Calculated properties

formula & space group & case & theory & remark & result & experiment \\
\hline
monoclinic S4 Se2 Sn2 Ta1 & #12 & neutral native Se interstitial, supercell of 27 atoms & HSE06+D3(BJ) & - & density of states within about 0.4 eV of the Fermi level 0.183 states/eV per atom & - \\
tetragonal Mg-La-Au-Ga compound MgLa2Au3Ga4 & #115 & neutral La vacancy, supercell of 30 atoms & r²SCAN & - & density of states within about 0.4 eV of the Fermi level 0.491 states/eV per atom & - \\
tetragonal Ca-La-Ag-Ga compound Ca5LaAg4Ga2 & #107 & distant dopant pair & HISS & - & density of states within about 0.4 eV of the Fermi level 0.540 states/eV per atom & - \\
Y2Ag & P-62m & - & r²SCAN & - & volume 27.5 Å³/atom & - \\
triclinic copper tungstate & - & - & HSE & not the ground state & computed gap between filled and empty levels 2.861 eV; largest spin moment on one atom 0.765 μB & ordered moment 0.67 μB (triclinic cuproscheelite, for Cu) \\
orthorhombic indium sulfide & #70 & neutral In vacancy (site 2 of 2), 40-site supercell, μ_S at the S-rich limit & AM05 & doubtful: it includes the strain energy of another functional's geometry & defect formation energy 3.14 eV & - \\
triclinic Mo2 Se1 Te3 & #1 & P on the Se site (site 1 of 2), 1/4 substitution & r2SCAN+rVV10 & - & lattice constant a 3.490 Å; lattice constant b 6.034 Å; lattice constant c 14.22 Å; mean distance from the doped site to its 3 nearest neighbours 2.390 Å; change in volume per atom -1.027 % & - \\
hexagonal lutetium aluminum carbide LuAl3C3 & #194 & Zn on the Al site (4-fold site), doped with 16.7% zinc & r²SCAN & - & lattice constant a 3.395 Å; mean distance from the doped site to its 4 nearest neighbours 2.094 Å; change in volume per atom 0.421 % & - \\
orthorhombic titanium aluminide & #51 & Hf on the Ti site (next to 6 Al and 6 Ti), 1/16 substitution & r²SCAN & - & density of states within about 0.4 eV of the Fermi level 0.924 states/eV per atom & - \\
orthorhombic Sr-Zn compound SrZn3 & #59 & (100) surface plane, thickness t = 6.4 Å & r²SCAN & - & surface energy 0.79 J/m2 & - \\
trigonal titanium disilicide & #153 & Cr on the Si site, 1/18 substitution & SOGGA & doubtful: it includes the strain energy of another functional's geometry & substitution energy 2.31 eV & - \\
In5GaSb6 & P2 & neutral Sb vacancy (next to 4 In), 24-atom cell, from the pure elements & AM05 & doubtful: it includes the strain energy of another functional's geometry & defect formation energy 2.33 eV & - \\
hexagonal ruthenium monoboride & #187 & (11-20) surface plane, thickness t = 7.1 Å & optPBE-vdW & - & density of states within about 0.2 eV of the Fermi level 0.614 states/eV per atom & - \\
Co4PtNi & Pmm2 & (110) surface, 8.2 Å film & HSE & - & density of states within about 0.2 eV of the Fermi level 0.243 states/eV per atom; spin polarisation near the Fermi level -15.64 %; largest spin moment on one atom 2.265 μB & - \\
orthorhombic indium aluminum antimonide In2AlSb3 & #44 & (010) surface plane, thickness t = 13.6 Å & GGA-PBEsol & - & electron affinity 3.94 eV & - \\
rhombohedral Ba2 Se1 Te1 & #166 & (11-20) surface plane, thickness t = 9.5 Å & PBEsol+D3 & - & electron affinity 1.56 eV & - \\
Pb2CoWO6 & C2/m & - & EV93 & not the ground state & computed gap between filled and empty levels 0.000 eV & - \\
cubic sodium palladium hydride Na2PdH6 & #225 & - & GGA-PBEsol & - & volume 10.5 Å³/atom & - \\
tetragonal gadolinium osmium silicide GdOs2Si2 & #139 & (100) surface plane, thickness t = 6.2 Å & GGA-PBEsol & - & computed band gap 0.00 eV & - \\
trigonal Mg-Rh-Ag compound Mg6RhAg2 & #164 & (10-10) surface plane, thickness t = 8.0 Å & WC & doubtful & density of states within about 0.2 eV of the Fermi level 0.490 states/eV per atom & - \\
trigonal Au-Ni-Bi compound AuNiBi2 & #164 & (10-10) surface plane, thickness t = 15.0 Å & r²SCAN & - & surface energy 0.56 J/m2 & - \\
MnNi5 & Cmmm & (010) surface, 10.5 Å film & HSE & - & net moment 1.37 μB/atom & - \\
tetragonal Sr-Ni-Cu compound SrNi4Cu8 & #139 & Co on the Cu site (9-fold site), doped with 6.25% cobalt & GGA-PBEsol & doubtful & net spin moment of the cell 2.109 μB & - \\
orthorhombic Cl2 F2 Pd1 Rb2 & #25 & neutral native Cl interstitial, 28-atom supercell, referenced to the pure elements & SevenNet-0 (machine-learned potential) & - & defect formation energy 0.11 eV & - \\